{"compound": "Co2Pt", "space_group": "#63", "system": "spins up-up-down-down", "method": "HSE06", "largest spin moment on one atom [μB]": 2.191}
{"compound": "W3VS8", "space_group": "#187", "method": "HSE06", "largest spin moment on one atom [μB]": 1.142}
{"compound": "Ag2MnSeO6", "space_group": "#146", "system": "on the lattice of Ag2MnTeO6", "method": "PBE0-1/3", "largest spin moment on one atom [μB]": 3.173, "median energy of the optical transitions [eV]": 7.839}
{"compound": "high-temperature tetragonal La2NiO4", "method": "r2SCAN+rVV10", "largest spin moment on one atom [μB]": 1.498, "experimental value": "La2NiO4 (P42/ncm): ordered moment = 1.7 μB (for Ni, roughly)"}
{"compound": "PuF3", "space_group": "P63/mmc", "system": "+2.4% uniaxial strain along [11-20]", "method": "PBEsol", "largest spin moment on one atom [μB]": 4.406, "energy relative to the unstrained cell [meV/atom]": 2.725, "uniaxial stress, positive in tension [GPa]": 2.854}
{"compound": "ordered VS0.5Se1.5", "space_group": "#25", "system": "on the lattice of Mo2SSe3", "method": "EV93", "largest spin moment on one atom [μB]": 1.093}
{"compound": "VSn2Pt2S10", "space_group": "#164", "method": "r2SCAN+D3(BJ)", "largest spin moment on one atom [μB]": 1.341}
{"compound": "ScBi3Fe2O9", "space_group": "C2/m", "method": "HISS", "largest spin moment on one atom [μB]": 4.157}
{"compound": "Er2CF2", "space_group": "#164", "method": "LDA", "largest spin moment on one atom [μB]": 2.692}
{"compound": "LaCrSe3", "space_group": "#148", "method": "LDA", "remark": "doubtful: the result may have an error that comes from the set-up or the analysis", "largest spin moment on one atom [μB]": 2.718}
{"compound": "GdI3O9", "space_group": "#14", "method": "PBEsol+SOC", "largest spin moment on one atom [μB]": 6.749, "largest orbital moment on one atom, in size [μB]": 0.015}
{"compound": "Rb2BaIrO4", "space_group": "I-4m2", "system": "on the lattice of K2BaIrO4", "method": "PBEsol", "largest spin moment on one atom [μB]": 1.533}